## In4NP3 (space group R3m, no. 160), +1% biaxial strain in the (0001) plane
HSE06 results
E_strained − E_unstrained: 2.130 meV/atom
mean in-plane normal stress in the tension-positive convention: 1.469 GPa

## NaCaAt3 (space group P6_3/mmc, no. 194), at 2 GPa
LAK results
computed electronic band gap: 1.87 eV

## Pb3Ta2O8 (space group R-3m)
PBEsol results
mean atomic volume: 16.0 Å³/atom

## SrLaAu2P2 (space group P-3m1, no. 164), -2.4% uniaxial strain along [11-20]
HSE12s results
mean atomic volume: 22.5 Å³/atom

## ScHfMo4 (space group F-43m), at 10 GPa
HISS results
remark: without LO-TO splitting
highest optical phonon frequency at Γ: 349 cm⁻¹

## LiScPtSn (space group F-43m, no. 216), +3% biaxial strain in the (001) plane, other dimensions held
HSEsol results
computed direct band gap: 1.571 eV

## indium tantalate (space group Cmmm, no. 65), +3% biaxial strain in the (001) plane
SCAN+rVV10 results
computed direct band gap: 2.738 eV

## MnNi3Ga2 (space group P-3m1), +1.5% biaxial strain in the (0001) plane
SevenNet-0 (machine-learned potential) results
E_strained − E_unstrained: 4.596 meV/atom
mean in-plane normal stress in the tension-positive convention: 3.919 GPa

## RbK5P2 (space group P3m1)
LDA results
lowest zone-center optical phonon frequency (negative if imaginary): 53.74 cm⁻¹

## ordered Ge0.5Sn0.5S0.5Te0.5 (space group C2/m, no. 12)
r2SCAN results
average of the 6 shortest interatomic distances from the Ge site: 2.874 Å

## SnPb5Si2 (space group Amm2, no. 38)
HISS results
mean atomic volume: 33.7 Å³/atom

## Hg7S2Te5 (space group R3m, no. 160)
PBEsol results
ΔH_f: -0.13 eV atom⁻¹

## Sc4S7O (space group Cm, no. 8)
PBEsol results
bulk modulus: 87 GPa

## Ra2CdSeO6 (space group Fm-3m, no. 225)
r2SCAN results
mean atomic volume: 14.3 Å³/atom

## rhombohedral double perovskite Ba2BiTaO6
WC results
computed direct band gap: 2.539 eV
experiment: Ba2BiTaO6 (R-3): band gap 3.2 eV (film, 40 nm, optical absorption)

## CsKNaP (space group P-3m1, no. 164)
HSE06 results
mean atomic volume: 36.9 Å³/atom

## TiMoGe4 (space group F222)
PBEsol results
density of states within about 0.2 eV of the Fermi energy: 0.521 states/eV per atom
direction-averaged ω_p: 3.437 eV
direction-averaged resistivity scaling figure of merit (ρ_0λ): 16.53 10⁻¹⁶ Ω m²

## Zr2NTe (space group P6_3/mmc, no. 194)
TM results
density of states within about 0.2 eV of the Fermi energy: 0.409 states/eV per atom

## RbMg4P2As (space group P4/mmm, no. 123), +2.4% uniaxial strain along [100]
PBEsol results
remark: without LO-TO splitting
highest optical phonon frequency at Γ: 348 cm⁻¹

## manganese niobate (space group C2/m, no. 12)
MS2 results
magnetic moment: 0.56 μB/atom

## In3Al2NSb4 (space group R3m, no. 160)
PET-OMAD-S (machine-learned potential) results
VRH shear modulus G: 15.29 GPa
VRH Young's modulus: 41.61 GPa
elastic modulus C11: 66.19 GPa
elastic modulus C12: 42.11 GPa
elastic modulus C13: 33.98 GPa
elastic modulus C33: 99.45 GPa

## Cu2InGaSe2S2 (space group Fmm2), -2.25% uniaxial strain along [010]
r2SCAN results
maximum first-shell Se–neighbour separation r_max: 2.577 Å
average lateral strain: 0.685 %

## KRbAuBr3I (space group Pm, no. 6)
LDA results
density of states within about 0.2 eV of the Fermi energy: 0.387 states/eV per atom

## LuOsSi3 (space group I4mm, no. 107), on the lattice of LaOsSi3
PBEsol results
lowest zone-center optical phonon frequency (negative if imaginary): 72.26 cm⁻¹